First-principles data

With DFT (PBEsol), we obtain for Ca3FeNb2O9 (calcium iron niobium oxide) (No. 164) (remark: without LO-TO splitting) a highest zone-center phonon frequency of 832 cm-1. With PET-MAD-S 1.6 (machine-learned potential), we obtain for AgCu2I4 (P-42m) (+1.2% biaxial strain in the (001) plane) (remark: without LO-TO splitting) a highest zone-center phonon frequency of 159 cm-1. With r2SCAN meta-GGA, we obtain for CsKCd2SPo2 (No. 8) (remark: without LO-TO splitting) a highest zone-center phonon frequency of 310 cm-1. With PBE0, we obtain for TlMgZnBO3Br2 (No. 146) (remark: without LO-TO splitting) a highest zone-center phonon frequency of 1282 cm-1. Calculations on gamma-germanium nitride (No. 227) (at 5 GPa) with DFT (PBEsol) (remark: without LO-TO splitting) yield a highest zone-center phonon frequency of 853 cm-1. In experiments on Ge3N4 (Fd-3m) at ambient pressure, the highest zone-centre phonon is 854 cm⁻¹ (polycrystal, Raman). With HSE06 hybrid DFT, we obtain for CoSi (cobalt monosilicide) (No. 62) (+1.2% biaxial strain in the (001) plane) (remark: without LO-TO splitting) a highest zone-center phonon frequency of 423 cm-1. As measured, unstrained CoSi (B20 cubic, P213) has a highest zone-centre phonon of 423.4 cm⁻¹ (single crystal, 40 K, inelastic neutron scattering). Calculations on BaSbAsO6 (No. 149) (at 4 GPa) with r2SCAN meta-GGA (remark: without LO-TO splitting) yield a highest zone-center phonon frequency of 721 cm-1. Calculations on C (carbon) (No. 227) (+2.25% shear strain between [001] and [110]) with r2SCAN meta-GGA (remark: without LO-TO splitting) yield a highest zone-center phonon frequency of 1354 cm-1. Experimentally, unstrained C (diamond, Fd-3m) has a highest zone-centre phonon of 1332 cm⁻¹ (single crystal, Raman). Calculations on TiNbCN (No. 123) (on the lattice of ZrNbCN) with PET-OMAD-S (machine-learned potential) (remark: without LO-TO splitting) yield a highest zone-center phonon frequency of 510 cm-1. With DFT (PBEsol), we obtain for NaCaCoH6 (sodium calcium cobalt hydride) (No. 216) (remark: without LO-TO splitting) a highest zone-center phonon frequency of 1864 cm-1. With DFT (PBEsol), we obtain for intermetallic SrPt2Ga3 (No. 191) (remark: without LO-TO splitting) a highest zone-center phonon frequency of 238 cm-1. With r2SCAN meta-GGA, we obtain for CdSiSb2 (No. 122) (remark: without LO-TO splitting) a highest zone-center phonon frequency of 333 cm-1. Calculations on Ag2Cd2In2TeSe5 (P1) with PET-OMat-S (machine-learned potential) (remark: without LO-TO splitting) yield a highest zone-center phonon frequency of 205 cm-1. With MACE-MPA-0 (machine-learned potential), we obtain for AlGeO3 (P-31m) (remark: without LO-TO splitting) a highest zone-center phonon frequency of 713 cm-1. Calculations on Heusler TiCo2Al (No. 225) (+1% uniaxial strain along [110]) with DFT (PBEsol) (remark: without LO-TO splitting) yield a highest zone-center phonon frequency of 354 cm-1. With PBEsol+D3(BJ), we obtain for Ba2Sr2P2O (No. 139) (+2% biaxial strain in the (001) plane) (remark: without LO-TO splitting) a highest zone-center phonon frequency of 332 cm-1. With r2SCAN+D3(BJ)-ATM, we obtain for Be2PN3 (No. 36) (+1.5% uniaxial strain along [001]) (remark: without LO-TO splitting) a highest zone-center phonon frequency of 1027 cm-1. With GFN1-xTB (tight binding), we obtain for SiGe9 (No. 119) (+0.8% uniaxial strain along [110]) (remark: without LO-TO splitting) a highest zone-center phonon frequency of 308 cm-1. With HSE06+D3, we obtain for LuScTe2BrCl (No. 25) (remark: without LO-TO splitting) a highest zone-center phonon frequency of 280 cm-1. Calculations on intermetallic NbNi2 (No. 227) with r2SCAN meta-GGA (remark: without LO-TO splitting) yield a highest zone-center phonon frequency of 387 cm-1. With r2SCAN meta-GGA, we obtain for Co2NiSi3P6 (No. 5) (-2.4% biaxial strain in the (010) plane) (remark: without LO-TO splitting) a highest zone-center phonon frequency of 532 cm-1. With DFT (PBEsol), we obtain for TaNb3As2P2 (No. 8) (-3.6% biaxial strain in the (001) plane, other dimensions held) (remark: without LO-TO splitting) a highest zone-center phonon frequency of 448 cm-1. Calculations on CsAlF4 (cesium tetrafluoroaluminate) (No. 123) (on the lattice of RbAlF4) with DFT (PBEsol) (remark: without LO-TO splitting) yield a highest zone-center phonon frequency of 698 cm-1. Calculations on LiAgGa2Te4 (lithium silver gallium telluride) (No. 82) (+3.6% uniaxial strain along [110], other dimensions held) with PET-OMat-S (machine-learned potential) (remark: without LO-TO splitting) yield a highest zone-center phonon frequency of 277 cm-1.